DFT results

## 1T-TiS2 (P-3m1)
DFT (LDA) results
density of states within about 0.4 eV of the Fermi level: 0.273 states/eV per atom
highest zone-centre vibration of the computed cell: 394.4 cm⁻¹

## Cu2Hf3Rh4Zr3 (I4/mmm)
OFR2 results
density of states within about 0.4 eV of the Fermi level: 0.790 states/eV per atom
energy of mixing from Hf3Rh2Cu and Zr3Rh2Cu in the P4/mmm structure: 1.088 meV/atom

## AuInZr4 (P2/m)
HISS results
density of states within about 0.4 eV of the Fermi level: 0.624 states/eV per atom

## CrCo3 (Pm-3m)
hybrid DFT (HSE06) results
density of states within about 0.4 eV of the Fermi level: 0.339 states/eV per atom
spin polarisation near the Fermi level: 2.24 %
largest spin moment on one atom: 3.799 μB

## NbRu2Ta (Imma)
SCAN results
density of states within about 0.4 eV of the Fermi level: 0.805 states/eV per atom

## InScTe (P4/nmm)
hybrid DFT (HSE06) results
density of states within about 0.4 eV of the Fermi level: 0.503 states/eV per atom

## AgCuInY (Imm2)
DFT (LDA) results
density of states within about 0.4 eV of the Fermi level: 0.378 states/eV per atom

## AgAuCu2Si4Sr2 (C222)
HSE12s results
density of states within about 0.4 eV of the Fermi level: 0.270 states/eV per atom
shear modulus (Hill average): 50.21 GPa
Young's modulus (Hill average): 125.1 GPa
highest zone-centre vibration of the computed cell: 393.6 cm⁻¹
energy of mixing from SrAuCuSi2 and SrAgCuSi2 in the I-4m2 structure: -1.168 meV/atom
Poisson's ratio (Hill average): 0.246

## Ag2InO4 (I41/a)
SG4 results
density of states within about 0.4 eV of the Fermi level: 0.467 states/eV per atom

## Co4GaLa (Cmmm)
hybrid DFT (HSE06) results
density of states within about 0.4 eV of the Fermi level: 0.333 states/eV per atom
spin polarisation near the Fermi level: 11.33 %
largest spin moment on one atom: 2.170 μB
experimental value: Co4GaLa (alloy, P6/mmm): ordered moment = 0.6 μB (for Co, 293 K, neutron powder diffraction)

## CuMn2Pt3 (P4/mmm)
DFT (LDA) results
density of states within about 0.4 eV of the Fermi level: 0.733 states/eV per atom
largest spin moment on one atom: 3.167 μB

## Al3Ni (P-1)
DFT (LDA) results
density of states within about 0.4 eV of the Fermi level: 0.441 states/eV per atom

## AgLiLu (P-62m)
DFT (r2SCAN) results
density of states within about 0.4 eV of the Fermi level: 0.692 states/eV per atom
highest zone-centre vibration of the computed cell: 376.4 cm⁻¹

## CrMo8W (P-1)
r²SCAN-L results
density of states within about 0.4 eV of the Fermi level: 0.694 states/eV per atom

## Ag8Ba2HgZn (P-6m2)
mBEEF results
density of states within about 0.4 eV of the Fermi level: 0.371 states/eV per atom

## AlB2-type B2Ti
DFT (LDA) results
density of states within about 0.4 eV of the Fermi level: 0.134 states/eV per atom

## Hf2Nb2Zn (I4/mmm)
hybrid DFT (HSE06) results
density of states within about 0.4 eV of the Fermi level: 0.789 states/eV per atom
highest zone-centre vibration of the computed cell: 214.4 cm⁻¹

## Nb4Ti (Fmmm)
DFT (r2SCAN) results
density of states within about 0.4 eV of the Fermi level: 1.414 states/eV per atom

## AgBiIn2NiSb (C2)
DFT (PBEsol) results
density of states within about 0.4 eV of the Fermi level: 0.458 states/eV per atom
highest zone-centre vibration of the computed cell: 163.2 cm⁻¹
energy of mixing from AgIn2NiBi2 and AgIn2NiSb2 in the F222 structure: -1.354 meV/atom

## CaNi4O8 (R-3m), -1% uniaxial strain along [0001]
DFT (LDA) results
density of states within about 0.4 eV of the Fermi level: 0.543 states/eV per atom
spin polarisation near the Fermi level: 25.54 %
largest spin moment on one atom: 1.243 μB

## HfTi5Mo2Ga4 (C2/m), +2.4% biaxial strain in the (001) plane, other dimensions held
DFT (PBEsol) results
density of states within about 0.4 eV of the Fermi level: 0.629 states/eV per atom
energy relative to the unstrained cell: 18.14 meV/atom
mean in-plane stress, positive in tension: 7.327 GPa

## Sc4NbV3Si4 (I-42m)
DFT (r2SCAN) results
density of states within about 0.4 eV of the Fermi level: 0.610 states/eV per atom
spin polarisation near the Fermi level: 9.02 %
highest zone-centre vibration of the computed cell: 373.8 cm⁻¹
largest spin moment on one atom: 0.421 μB

## Br2F2KTi (P4/mmm)
MS-PBEl results
density of states within about 0.4 eV of the Fermi level: 0.352 states/eV per atom
spin polarisation near the Fermi level: 99.97 %
largest spin moment on one atom: 0.920 μB

## Al3GaGd (Fmm2)
PBEsol+SOC results
density of states within about 0.4 eV of the Fermi level: 0.810 states/eV per atom
largest spin moment on one atom: 6.692 μB
largest orbital moment on one atom, in size: 0.135 μB